Calculated properties

Pt₉PdSb₂ (#123) by r2SCAN => electrons per atom (filled shells, Pd 4d) 9.3, band centre from the Fermi level (filled shells, Pd 4d) -2.40 eV, electrons per atom (filled shells, Pt 5d) 9.0, band centre from the Fermi level (filled shells, Pt 5d) -3.34 eV, electrons per atom (filled shells, Sb 5s) 1.7, band centre from the Fermi level (filled shells, Sb 5s) -10.20 eV
GaInTl₂Se₄ (#82) by r2SCAN+rVV10 => calculated band gap 1.97 eV
SrBi₂O₆Te (#146) by r2SCAN => mean Bader charge (Sr) 1.65 e, mean Bader charge (Bi) 1.89 e, mean Bader charge (Te) 2.33 e, mean Bader charge (O) -1.29 e
TlBa2BiO6 (C2/m) by r2SCAN shifted to the HSE06 gap => calculated onset above band gap 0.62 eV, onset of direct absorption at 10 per μm 1.54 eV, direct absorption at 589 nm 14 per μm, efficiency of an ideal solar cell 0.5 μm thick by direct absorption 11.3 %
Ni₁₀TbSi₂ (#129) by r2SCAN => volume 11.7 Å³ per atom [observed: volume = 12.06 Å³/atom (diffraction)]
Th₂N₃H (#156) by r2SCAN => nearest neighbours (N–H) 1.02 Å, nearest neighbours (Th–N) 2.31 Å
Ca6InAl2 (Immm) by r2SCAN => net moment 0.08 μB per atom
Ir₂Y₅Te₂ (#64) by r2SCAN+rVV10 => plasma frequency 1.55 eV, rms Fermi velocity 2.38 ×10⁵ m/s, resistivity times mean free path 54.2 ×10⁻¹⁶ Ω m², lowest plasma frequency 1.04 eV, highest plasma frequency 1.76 eV, resistivity times mean free path along best axis 42.1 ×10⁻¹⁶ Ω m²
CuMgAs (#129) by r2SCAN => bulk modulus 87 GPa
Al₈NiZr₂ (#123) by r2SCAN (remark: metallic, and in good metals electrons carry most of the heat) => electronic thermal conductivity by Wiedemann Franz at 300 K 30 W/(m K), bulk over shear modulus 1.53, longitudinal sound speed 7.14 km/s, transverse sound speed 4.22 km/s, mean sound speed 4.67 km/s, Debye temperature 547 K, minimum lattice thermal conductivity 1.3 W/(m K)
Hg₃PF₆ (#162) by r2SCAN => plasma frequency 5.82 eV, rms Fermi velocity 16.4 ×10⁵ m/s, resistivity times mean free path 23.8 ×10⁻¹⁶ Ω m², lowest plasma frequency 0.08 eV, highest plasma frequency 7.13 eV, resistivity times mean free path along best axis 15.9 ×10⁻¹⁶ Ω m²
AuPtCa₂ (#225) by r2SCAN => states at the Fermi level 0.51 per eV per atom